Compound  Symmetry  Theory  Remark  Result  observed
Ba8IrO2  C2/m, No. 12  r2SCAN+rVV10  the magnetic order is undecided  site magnetic moment (max.) 0.03 μB; J_s 0.02 T; absolute spin polarisation at the Fermi level 6 %  -
Y2GaSi  P2_1/m, No. 11  r2SCAN+rVV10  the magnetic order is undecided  site magnetic moment (max.) 0.10 μB; J_s 0.00 T; absolute spin polarisation at the Fermi level 0.00 %; energetic preference for ferromagnetism over the lowest-lying alternative ordering -4 meV per magnetic atom  -
CoNi8  I4/mmm, No. 139  r2SCAN+rVV10  -  site magnetic moment (max.) 2.07 μB; J_s 0.98 T; absolute spin polarisation at the Fermi level 68 %; energetic preference for ferromagnetism over the lowest-lying alternative ordering 69 meV per magnetic atom  -
CoBe3  I4/mmm  DFT-r2SCAN  -  site magnetic moment (max.) 1.07 μB; J_s 0.35 T; absolute spin polarisation at the Fermi level 99 %; energetic preference for ferromagnetism over the lowest-lying alternative ordering 13 meV per magnetic atom  -
Heusler Co2VAl  -  DFT-r2SCAN  -  site magnetic moment (max.) 1.12 μB; J_s 0.50 T; absolute spin polarisation at the Fermi level 100 %; energetic preference for ferromagnetism over the lowest-lying alternative ordering 106 meV per magnetic atom  ordered moment 0.92 μB (for Co), saturation moment per atom 0.412 μB (L2_1/B2, partial B2 disorder)
Mn2Ir  I4/mmm  DFT-r2SCAN  -  site magnetic moment (max.) 3.71 μB; J_s 0.00 T; absolute spin polarisation at the Fermi level 0.00 %; energetic preference for ferromagnetism over the lowest-lying alternative ordering -416 meV per magnetic atom  -
Sc4C2Se  Cmcm, No. 63  DFT-r2SCAN  -  site magnetic moment (max.) 0.15 μB; J_s 0.00 T; absolute spin polarisation at the Fermi level 0.00 %  -
La3CuSi2  Pnma  r2SCAN+rVV10  the magnetic order is undecided  site magnetic moment (max.) 0.22 μB; J_s 0.14 T; absolute spin polarisation at the Fermi level 61 %; energetic preference for ferromagnetism over the lowest-lying alternative ordering 3 meV per magnetic atom  -
Ca3MnO4  C2/m  r2SCAN+U  -  site magnetic moment (max.) 4.34 μB; J_s 0.00 T; energetic preference for ferromagnetism over the lowest-lying alternative ordering -3 meV per magnetic atom  -
Hf6Zn7  R-3m, No. 166  DFT-r2SCAN  -  site magnetic moment (max.) 0.63 μB; J_s 0.00 T; absolute spin polarisation at the Fermi level 0.00 %; energetic preference for ferromagnetism over the lowest-lying alternative ordering -17 meV per magnetic atom  -
Cu6InO8  Fm-3m, No. 225  DFT-r2SCAN  -  site magnetic moment (max.) 0.54 μB; J_s 0.05 T; absolute spin polarisation at the Fermi level 5 %; energetic preference for ferromagnetism over the lowest-lying alternative ordering -44 meV per magnetic atom  -
SrLa7Y24O48  P-1, No. 2  DFT-HSE06  the magnetic order is undecided  site magnetic moment (max.) 0.38 μB; J_s 0.01 T  -